DFT results

When TaC2O4 (Cm) is calculated with r²SCAN+rVV10 (remark: without LO-TO splitting), the ω_max(Γ) is 1843 cm⁻¹.
We ran r²SCAN on TaNbSn (Cmcm) and found that its formation energy is -0.11 eV/atom.
When LiLaMo3O8 (P3m1) is calculated with LDA, the formation energy is -2.62 eV/atom.
When CsTiTcAs2 (I-4m2) is calculated with r²SCAN, the formation energy is -0.60 eV/atom.
When Sr2Th2Cu4Si (P-3m1) is calculated with r²SCAN, the net spin moment is 0.00 μB per atom.
When HfIrGe (P-62m) is calculated with PBEsol, the formation energy is -0.86 eV/atom.
We ran DD-r²SCANH with spin-orbit coupling on Li2YInO4 (I-4m2) and found that its calculated E_gap is 5.29 eV.
When Rb3Tl2Cl5 (P4/mmm) is calculated with r²SCAN+rVV10, the net spin moment is 0.00 μB per atom.
We ran r²SCAN on ScNiGe (Pnma) and found that its cell volume per atom is 15.4 Å³/atom.
We ran r²SCAN on TiRu3B (Pm-3m) and found that its formation energy is -0.34 eV/atom.
When KHoIn7 (P4/mmm) is calculated with r²SCAN (remark: 4f levels left out), the calculated E_gap is 0.00 eV.
When BaGe2As2 (P4_2mc) is calculated with r²SCAN+rVV10, the cell volume per atom is 26.5 Å³/atom. In the lab, BaGe2As2 (P42mc) shows a volume of 26.26 Å³/atom (diffraction).
When Li3H2 (P-3m1) is calculated with r²SCAN+rVV10, the density is 0.75 g/cc, the energy relative to competing phases is 38 meV atom⁻¹, the E_coh is 2.25 eV/atom and the N(E_F) is 0.10 per eV per atom.
When Li2Ge2O5 (Ccc2) is calculated with r²SCAN, the electron effective mass m* is 0.53 m_e.
When RbSbTe2 (Fd-3m) is calculated with r²SCAN+rVV10, the formation energy is -0.56 eV/atom.
When Cu6S5 (R-3) (spin-paired calculation) is calculated with r²SCAN, the formation energy is -0.04 eV/atom.